Computed values

* rock salt sodium bromide: DFT-PBE orientationally averaged effective hole mass (harmonic average) 1.054 m_0, Voigt–Reuss–Hill shear modulus 11.24 GPa, Hill Young's modulus E_H 28.27 GPa, elastic tensor component C11 38.47 GPa, elastic tensor component C12 9.88 GPa; vs lab value: shear modulus 11.4 GPa, Young's modulus 29 GPa, C11 40 GPa (cubic, single crystal, 298 K), C12 10.29 GPa (300 K)
* Al3P2As (I-4m2): DFT-PBEsol orientationally averaged effective hole mass (harmonic average) 0.306 m_0, Voigt–Reuss–Hill shear modulus 43.62 GPa, Hill Young's modulus E_H 111.1 GPa, elastic tensor component C11 149.2 GPa, elastic tensor component C12 34.78 GPa